Computed values

compound; symmetry; case; theory; remark; result; experiment
KF; Fm-3m; -; rSCAN; -; calculated band gap 6.83 eV; band gap 10.8 eV (rock salt, mostly low-temperature values)
delta′-dititanium nitride; No. 141; under biaxial strain of -0.5% in the (100) plane; DFT-LDA; -; calculated band gap 0.00 eV; -
lead(II) zirconate; No. 99; -; PET-MAD-S 1.6 (machine-learned potential); -; volume 14.6 Å³ per atom; PbZrO3 (Pbam): volume 14.25 Å³/atom (300 K, diffraction)
CoRu₂Ni; No. 8; -; SevenNet-l3i5 (machine-learned potential); -; lowest optical phonon at the zone centre (negative if imaginary) 85.59 cm⁻¹; -
BiGeSbTe₄; No. 119; -; r²SCAN; -; formation energy -0.02 eV per atom; -
CdHgSTe; No. 156; -; GGA-PBEsol; -; "elastic constant C44 10.89 GPa; Poisson's ratio (Hill average) 0.375; longitudinal speed of sound in a polycrystal 3.130 km/s; transverse speed of sound in a polycrystal 1.398 km/s; elastic Debye temperature 151.6 K"; -
ZnInGaTe4; C2; +1.5% biaxial strain in the (001) plane; GGA-PBEsol; -; calculated smallest direct gap 0.809 eV; -
Co₃NiCu₃Zn; No. 187; at 8 GPa; MACE-MPA-0 (machine-learned potential); -; volume 11.1 Å³ per atom; -
BiSbS3; Cm; -; HSE; -; calculated smallest direct gap 1.242 eV; -
CoPt₂Ni; No. 156; -; DFT-LDA; -; volume 12.8 Å³ per atom; -
NaCrO2; C2/m; -; PET-OMat-S (machine-learned potential); doubtful: this method may have relaxed the cell to another structure than the given one; volume 10.7 Å³ per atom; -
MoN; P63/mmc; -0.8% biaxial strain in the (0001) plane; GGA-PBE; -; "lattice constant a 2.835 Å; lattice constant c 11.44 Å; density 9.171 g/cm³; mean distance to the nearest neighbour 2.158 Å; shortest distance from N to its first shell of neighbours 2.142 Å; longest distance from N to its first shell of neighbours 2.206 Å"; unstrained MoN (hexagonal): density 9.2 g/cm³ (298 K)
Na₅Cl₃I₂; No. 12; under biaxial strain of +0.5% in the (001) plane; GGA-PBE; -; "energy relative to the unstrained cell 0.030 meV/atom; mean in-plane stress, positive in tension 0.176 GPa"; -
In8GeSiO16; P-1; at 6 GPa; GGA-PBE; doubtful; hole mass (harmonic mean over directions) 4.736 m_e; -
TiReS₄; No. 187; -; PBE+D3(BJ); -; "density 5.684 g/cm³; mean distance to the nearest neighbour 2.404 Å; lattice constant a 3.258 Å; lattice constant c 11.51 Å; mean distance from the Ti site to its 6 nearest neighbours 2.414 Å"; -
cubic SrVO₃; -; (110)-layered antiferromagnetic order; GGA-PBE; doubtful; "largest spin moment on one atom 0.056 μB; energy relative to the ferromagnetic start -6.88 meV per V atom"; -